Pb4SSe3 (space group Pmm2), Pm before optimization by r²SCAN+rVV10 => volume 28 Å³ per atom
LiNbO3-type LiTaO3 by WC => volume 11 Å³ per atom; vs measured: volume = 10.56 Å³/atom (diffraction)
alpha-GaN by GGA-PBE => volume 12 Å³ per atom; vs measured: volume = 11.52 Å³/atom (diffraction)
HfZr2TiO8 (space group C222) by GGA-PBEsol => volume 13 Å³ per atom
SrPbRu2O6 (space group Amm2), +2.4% equibiaxial strain in (001) by MACE-MPA-0 (machine-learned potential) => volume 13 Å³ per atom
GeSiO4 (space group I-4), +0.75% equibiaxial strain in (001) by PET-MAD-S 1.6 (machine-learned potential) => volume 15 Å³ per atom
pyrite-type NiS2 (space group Pa-3) by MACE-MPA-0 (machine-learned potential) => volume 15 Å³ per atom; vs measured: volume = 15.33 Å³/atom (diffraction)
face-centered cubic Pd by r²SCAN => volume 15 Å³ per atom; vs measured: volume = 14.75 Å³/atom (diffraction)
HfGeSi2O8 (space group I-4m2) by MACE-MPA-0 (machine-learned potential) => volume 10 Å³ per atom
InAlN2 (space group R-3m) by GGA-PBE => volume 11 Å³ per atom
NbWMoSi6 (space group Imm2), at 4 GPa by GGA-PBE => volume 14 Å³ per atom
HfTiNbRuN4 (space group P2/m) by GGA-PBE => volume 11 Å³ per atom
PtCoB2 (space group P2_1/m) by PET-OMat-S (machine-learned potential) => volume 9 Å³ per atom
Au3Sb2Sn (space group Cmmm) by PET-OMat-S (machine-learned potential) => volume 24 Å³ per atom
Na2AgAl3O6 (space group C2/c) by r²SCAN+D3(BJ) => volume 10 Å³ per atom
Li4TiS3O (space group Cmc2_1) by SevenNet-l3i5 (machine-learned potential) => volume 17 Å³ per atom